First-principles data

bcc Fe (Im-3m) by PBEsol => magnetization M 2.19 μ_B/atom; vs measured: saturation moment per atom 2.22 μB (ground state)
trigonal Ge<sub>2</sub>Sr(11-20) surface, 12.5 Å film by PBE => average distance from each atom to its closest neighbor 2.786 Å, geometric slab thickness excluding atomic radii 10.81 Å, min. internuclear distance 2.510 Å
orthorhombic Ag<sub>2</sub>Ga<sub>2</sub>SrZr(100) surface (No. 44), 4.3 Å film by MACE-MPA-0 (machine-learned potential) => surface formation energy 0.77 J m⁻²
Pb4S2SeTe (R3m), neutral S-on-Se antisite, under -2% of biaxial strain in the (0001) plane, 32-atom cell, from the pure elements by PW91 (remark: doubtful: it includes the strain energy of another functional's geometry) => E<sub>f</sub> 0.04 eV
tetragonal C<sub>2</sub>Hf<sub>5</sub>N<sub>3</sub> (No. 139) by PBEsol => average DOS within approximately ±0.2 eV of the Fermi level 0.234 states/eV per atom
INa, (110) film, about 11 Å thick by PBEsol => ionization potential (IP) 5.56 eV
1T-TaS2 (P-3m1), sheet, 5 layers by PBE => calculated bandgap energy 0.00 eV
Mo by MACE-MPA-0 (machine-learned potential) => average volume per atom 15.6 Å^3/atom; vs measured: volume 15.58 Å³/atom (diffraction)
monoclinic Ba<sub>2</sub>Hg<sub>3</sub>O<sub>14</sub>Pd<sub>7</sub> (No. 12), neutral point defect Hg<sub>i</sub>, 26-atom cell, from the pure elements by MACE-MPA-0 (machine-learned potential) => E<sub>f</sub> 1.29 eV
BaMoS4 (I41/a), (001) surface, 16.2 Å film by r2SCAN => ionization potential (IP) 6.02 eV
tetragonal GeLaNi<sub>2</sub>Si(110) surface (No. 107), 6.2 Å film by r2SCAN (remark: doubtful: it includes the strain energy of another functional's geometry) => surface formation energy 1.45 J m⁻²
orthorhombic CoFe<sub>2</sub>(100) surface (No. 69), 7.0 Å film by PBEsol => average DOS within approximately ±0.2 eV of the Fermi level 1.003 states/eV per atom, spin polarisation of the electronic states near the Fermi level -65.11 %, largest single-site spin moment (m<sub>max</sub>) 2.914 μ_B
AsSbSiZn, (11-20) film, about 8 Å thick (on the ordered crystal's own axes), with P for the outermost As by PW91 => CBM depth below vacuum 4.60 eV
monoclinic Mg<sub>4</sub>O<sub>7</sub>Zn<sub>3</sub> (No. 12) by PBE => polycrystalline transverse sound velocity 4.261 km s⁻¹, Θ<sub>D</sub> (elastic) 657.7 K
L10 AlTi by r2SCAN => average volume per atom 16.1 Å^3/atom
Au2AgSn (Cmcm) by PBEsol => average DOS within approximately ±0.2 eV of the Fermi level 0.297 states/eV per atom